Calculated properties

According to MACE-MPA-0 (machine-learned potential), CaTiO2Te [P3m1] has a formation energy of -2.33 eV/atom.
According to HSE06@PBE, a neutral In vacancy in HgAlInS2Se2 [C2] (35-atom cell) has a computed gap between filled and empty levels of 1.355 eV, a net spin moment of the cell of 1 μB and a largest spin moment on one atom of 0.241 μB.
According to PBE, a bismuth atom occupying a nickel lattice site (BiNi) in cubic NiO (1 in 16) (remark: not the ground state) has a lattice constant a of 4.298 Å, a mean distance from the doped site to its 6 nearest neighbours of 2.317 Å and a change in volume per atom of 6.183 %.
According to PBE, Sn$_{2}$SiGe$_{3}$ (010) [#8] (6.3 Å film, hydrogen-capped) has an electron affinity of 3.12 eV.
According to PBE+D3(BJ), GeSi$_{2}$N$_{4}$ (010) [#11] (4.4 Å film) has an electron affinity of 5.11 eV.
At the PBE level, Co$_{2}$NiSi$_{6}$ (100) [#71] (7.6 Å film) shows a surface energy of 1.59 J/m2.
At the MS2 level, a neutral missing zirconium atom (VZr) in monoclinic ZrO$_{2}$ (24-atom cell, Zr-rich) (remark: doubtful: it includes the strain energy of another functional's geometry) shows a formation energy of 16.20 eV.
At the PET-OMAD-S (machine-learned potential) level, NaGa$_{4}$ (100) [#139] (6.3 Å film) shows a surface energy of 0.60 J/m2.
At the WC level, a neutral missing indium atom (VIn) in chalcopyrite AgInS$_{2}$ [#122] (32-atom cell, from the pure elements) (remark: doubtful: it includes the strain energy of another functional's geometry) shows a formation energy of 4.22 eV.
At the PBE0@PBE level, the (11-20) surface of InAlN2 [P3m1] (10.0 Å film) shows a computed smallest direct gap of 2.625 eV. Experimentally, Al0.5In0.5N (alloy, wurtzite, P63mc) has an optical gap of 2.56 eV (film, sputtered on sapphire, degenerate n-type 10^20-10^21 cm-3, Burstein-Moss shifted).
At the LDA level, a freestanding sheet of 3R-MoTe$_{2}$ [#160] (2 layers) (remark: doubtful) shows an electron affinity of 3.33 eV. As measured, MoTe2 (P63/mmc) has an electron affinity of 4.14 eV (film, 5.6 nm, UPS valence edge combined with the Tauc gap).
According to LAK, B20 RuGe [#198] has a computed band gap of 0.28 eV. Experimentally, it has a band gap of 0.15 eV (B20 cubic, ceramic, electrical resistivity).